Relaxed structures from a DFT study of AlAs (F-43m) with Mg on 3.12% of the Al sites (6.8×10²⁰ cm⁻³); periodic array of neutral dopants, at the undoped r2SCAN lattice

They can include metastable forms, forms that only their symmetry keeps from distorting, and reference structures, such as a clean host or a free molecule. Many lattices were held, and may come from another functional.

A doped cell (31 Al, 32 As and 1 Mg atoms), relaxed in r2SCAN on the undoped crystal's lattice:
64
Lattice="11.3574 0 0 0 11.3574 0 0 0 11.3574" pbc="T T T"
Mg 0 0 0
Al 5.679 0 0
Al 2.845 2.845 0.019
Al 0 5.679 0
Al 5.679 5.679 0
Al 8.512 8.512 0.019
As 7.104 1.419 1.419
As 4.271 4.271 1.423
As 9.939 4.254 1.419
As 1.419 7.104 1.419
As 7.087 7.087 1.423
As 4.254 9.939 1.419
As 1.475 1.475 1.475
As 9.882 9.882 1.475
Al 2.845 0.019 2.845
Al 0.019 2.845 2.845
Al 5.681 2.836 2.836
Al 2.836 5.681 2.836
Al 8.521 5.677 2.836
Al 5.677 8.521 2.836
Al 11.339 8.512 2.845
Al 8.512 11.339 2.845
As 4.271 1.423 4.271
As 9.939 1.419 4.254
As 1.423 4.271 4.271
As 7.099 4.258 4.258
As 4.258 7.099 4.258
As 9.935 7.087 4.271
As 1.419 9.939 4.254
As 7.087 9.935 4.271
Al 0 0 5.679
Al 5.679 0 5.679
Al 2.836 2.836 5.681
Al 8.521 2.836 5.677
Al 0 5.679 5.679
Al 5.679 5.679 5.679
Al 2.836 8.521 5.677
Al 8.521 8.521 5.681
As 1.419 1.419 7.104
As 7.087 1.423 7.087
As 4.258 4.258 7.099
As 9.935 4.271 7.087
As 1.423 7.087 7.087
As 7.099 7.099 7.099
As 4.271 9.935 7.087
As 9.939 9.939 7.104
Al 8.512 0.019 8.512
Al 5.677 2.836 8.521
Al 11.339 2.845 8.512
Al 2.836 5.677 8.521
Al 8.521 5.681 8.521
Al 0.019 8.512 8.512
Al 5.681 8.521 8.521
Al 2.845 11.339 8.512
As 4.254 1.419 9.939
As 9.882 1.475 9.882
As 1.419 4.254 9.939
As 7.087 4.271 9.935
As 4.271 7.087 9.935
As 9.939 7.104 9.939
As 1.475 9.882 9.882
As 7.104 9.939 9.939
Al 8.512 2.845 11.339
Al 2.845 8.512 11.339
